PET-OMAD-S (machine-learned potential) predicts that B19 VPt (Pmma) (+3% uniaxial strain along [001]) has an average volume per atom of 14.0 Å³ per atom. Experimentally, unstrained VPt (P4/mmm) has a volume of 14.08 Å³/atom (diffraction). TPSS gives Sr3AsP (Pmmn) a calculated minimum direct energy gap of 0.933 eV. r2SCAN meta-GGA gives vacancy-ordered double perovskite Rb2HfCl6 (Fm-3m) an average volume per atom of 29.2 Å³ per atom. PET-MAD-S 1.6+D3(BJ) (machine-learned potential) predicts that hexagonal lanthanum copper tin selenide (La₃CuSnSe₇) (No. 173) has a lowest ω$_{opt}$(Γ) (< 0 if imaginary) of 26.62 cm⁻¹. r2SCAN meta-GGA predicts that Sc2YAlN4 (P3m1) has a lowest ω$_{opt}$(Γ) (< 0 if imaginary) of 130.0 cm⁻¹. PBE0-1/3 gives MgInAlTe4 (I-4) (+1% uniaxial strain along [100]) a calculated minimum direct energy gap of 3.483 eV. DFT (PBEsol) gives L12 TiRh$_3$ (uniaxial strain ε = -3% along [111]) an average volume per atom of 13.5 Å³ per atom. When unstrained TiRh3 (Pm-3m) is measured, the volume is 13.96 Å³/atom (diffraction). DFT-LDA gives rhombohedral Fe$_3$Ag$_3$O$_4$ (R$\bar{3}$m, #166) (with the lattice vectors of Ag$_3$Au$_3$O$_4$) a calculated energy band gap of 0.00 eV. HSE06 hybrid DFT gives FeCo2Pb (Fm-3m) a calculated energy band gap of 0.00 eV. HSE06 hybrid DFT predicts that tetragonal Cd$_4$SnS$_5$ (I4/mmm, #139) has a density of states within about 0.2 eV of the Fermi energy of 0.063 states/eV per atom. r2SCAN+SOC predicts that WRu3 (P63/mmc) (on the lattice of TaRu3) has a calculated energy band gap of 0.00 eV. DFT (PBEsol) predicts that cubic BeCd$_3$Te$_4$ (P$\bar{4}$3m, #215) (remark: doubtful) has an ε$_s$ of 11.3. DFT (PBEsol) gives orthorhombic Nb$_3$B$_4$ (Immm, #71) a lowest ω$_{opt}$(Γ) (< 0 if imaginary) of 199.8 cm⁻¹. DFT-LDA predicts that trigonal Mo$_5$S$_2$Se$_6$Te$_2$ (P3m1, #156) (with the lattice vectors of Hf$_5$S$_2$Se$_6$Te$_2$) has a net magnetization of 0.07 μ_B/atom. PET-OMAD-S (machine-learned potential) predicts that B19 MoRh (Pmma, #51) has a Hill-averaged shear modulus G$_H$ of 108.3 GPa, a Young's modulus (Voigt–Reuss–Hill average) of 283.6 GPa, a Poisson's ratio from the Hill-averaged bulk and shear moduli of 0.310, an isotropic aggregate V$_P$ of 5.822 km/s, a polycrystalline shear wave velocity of 3.056 km/s and an elastic-constant Debye temperature T$_D$ of 419.8 K. DFT-LDA predicts that monoclinic Mg$_2$CdHgTe$_4$ (Pm, #6) has an electron band mass of 0.09 m₀. DFT (PBEsol) predicts that monoclinic Sn$_4$PbGeS$_2$Te$_4$ (Cm, #8) has a polycrystalline shear wave velocity of 1.762 km/s and an elastic-constant Debye temperature T$_D$ of 191.8 K. r2SCAN meta-GGA gives orthorhombic Sc$_3$GaInN$_5$ (Imm2, #44) (remark: doubtful: the cell and its end members may not have kept one structure) a ΔE$_{mix}$ vs. Immm Sc$_4$InN$_5$ and Immm Ga$_4$InN$_5$ of 28.48 meV atom⁻¹. DFT (PBEsol) gives monoclinic In$_3$AlP$_3$Sb (Cm, #8) (remark: without LO-TO splitting) a highest optical phonon frequency at Γ of 397 cm⁻¹. r2SCAN meta-GGA predicts that orthorhombic Sb$_2$Ga$_3$BP$_6$ (Pmm2, #25) has a calculated density of 4.312 g cm⁻³, a mean nearest-neighbor separation of 2.349 Å, a unit-cell edge length a of 3.698 Å, a cell parameter along the b axis of 3.709 Å, a lattice constant c of 18.23 Å and a mean Sb-site bond distance (CN = 4) of 2.663 Å. optB88-vdW gives orthorhombic Mg$_3$Hf$_3$Ni$_5$Pd (Cmm2, #35) a calculated energy band gap of 0.00 eV. LDA+U gives rhombohedral FeScF$_6$ (R$\bar{3}$, #148) a highest spin moment of any atom of 4.243 Bohr magnetons. DFT (PBEsol) gives Cs2SI4 (I4/mmm) an average volume per atom of 48.7 Å³ per atom. CHGNet 0.3.0 (machine-learned potential) gives Ga4BAs5 (I-4m2) (remark: without LO-TO splitting) a highest optical phonon frequency at Γ of 495 cm⁻¹.